anti-ThCr2Si2-type La2BiO2: theory against experiment

Lattice constant c. Experiment gives 13.99 Å (powder). Calculations give 14.06 Å with DFT-PBEsol, 14.23 Å with DFT-r2SCAN and 14.3 Å with DFT-PBE.

Lattice constant a. In the lab it is 4.084 Å (powder). Calculations give 4.093 Å with DFT-PBE, 4.031 Å with DFT-PBEsol and 4.077 Å with DFT-r2SCAN.